DFT results

Measurements on K2SnCl6 (Fm-3m) find a volume of 27.45 Å³/atom (diffraction). At the DFT (PBEsol) level, vacancy-ordered double perovskite potassium chlorostannate in No. 225 shows a V/N of 27.3 A^3/atom.